Computed values

CaBe2Ge2-type LaNi<sub>2</sub>As<sub>2</sub> was studied in r²SCAN, where its mean atomic volume equals 17.0 A^3/atom.

Within r2SCAN+rVV10, Mg<sub>4</sub>MnTe<sub>4</sub>S (space group I-4, #82) is found to have a ρ of 3.79 g/cm³, a formation energy with respect to competing phases of 34 meV/atom and a crystal binding energy relative to isolated atoms of 3.42 eV per atom.

3R-tungsten diselenide was studied in r2SCAN+D4, where its magnetic moment per atom equals 0.00 μ_B/atom.

Within GGA-PBE, RbSnIO<sub>6</sub> (space group P312, #149) is found to have a computed smallest direct gap of 2.30 eV.

Within GGA-PBE, Sc<sub>2</sub>TiCrC<sub>4</sub> (space group Immm, #71) is found to have a computed band gap of 0.00 eV.

Within HSE06+D3, cinnabar (mercury sulfide) is found to have a mean atomic volume of 23.0 A^3/atom. Experimentally, HgS (P3121) has a volume of 23.55 Å³/atom (diffraction).

Sr2CaZnSn2 (space group Pmc21) was studied in HSE, where its formation energy equals -0.60 eV per atom.

Within GW (G0W0 from r2SCAN), RbGaSe<sub>2</sub> (space group I-42d, #122) (start: r²SCAN) is found to have a computed band gap of 3.21 eV.

Within GGA-PBE, CsIn<sub>2</sub>I<sub>6</sub> (space group F222, #22) is found to have a magnetic moment per atom of 0.00 μ_B/atom.

PrI₂Br (space group Cmcm, no. 63) was studied in r2SCAN+rVV10, where its mean atomic volume equals 36.4 A^3/atom.

HoNiIn (space group P-62m) was studied in r²SCAN, where its ρ equals 9.57 g/cm³, its formation energy with respect to competing phases equals 5 meV/atom and its DOS at E<sub>F</sub> equals 0.87 per eV per atom.

Within r²SCAN, InPbLiO₄ (space group Imma, no. 74) is found to have a ρ of 6.88 g/cm³, a formation energy with respect to competing phases of 11 meV/atom and a crystal binding energy relative to isolated atoms of 4.13 eV per atom.